At the DFT (PBEsol) level, a (001)-oriented Ga12Mg surface (space group Im-3) (3.9 Å film) (remark: doubtful) shows a near-Fermi-level density of states (DOS, window half-width ≈ 0.2 eV) of 0.454 states/eV per atom.
At the rSCAN level, Ti2MgCaO6 (space group Pmn21) (remark: doubtful: it includes the strain energy of another functional's geometry) shows a formation energy per atom of -3.34 eV per atom.
According to optB88-vdW, a (100) film of Ca2MgPt2 (about 9 Å thick, with Ba for the outermost Ca) has a vacuum work function of 1.32 eV.
According to HSE06 hybrid DFT, a (010)-oriented TiSi2-type Al2Ru surface (10.0 Å film) has a computed E_gap of 0.00 eV. Measurements on bulk Al2Ru (Fddd) find a band gap of 0.3 eV (polycrystal, 95% dense, Arrhenius fit of resistivity above 500 K).
According to r2SCAN meta-GGA, Mo3V5 (space group P4/mmm) has a cell length a of 3.045 Å, a lattice parameter c of 12.10 Å, a calculated density of 8.028 g cm⁻³, a mean nearest-neighbor separation of 2.624 Å and a closest atom–atom distance of 2.617 Å.
At the DFT-LDA level, Cu8Rh (space group I4/mmm) (remark: doubtful: it includes the strain energy of another functional's geometry) shows a formation energy per atom of 0.03 eV per atom.
According to HSE06 hybrid DFT, a neutral aluminum-on-boron antisite (site 2 of 2) in johachidolite AlCaB3O7 (48-atom cell, from the pure elements) (remark: doubtful: it includes the strain energy of another functional's geometry) has a formation energy E_f of 0.37 eV.
According to DFT (PBEsol), the (10-10) surface of Ba2LaAg6 (space group P6/mmm) (21.6 Å film) (remark: doubtful) has a near-Fermi-level density of states (DOS, window half-width ≈ 0.2 eV) of 0.589 states/eV per atom.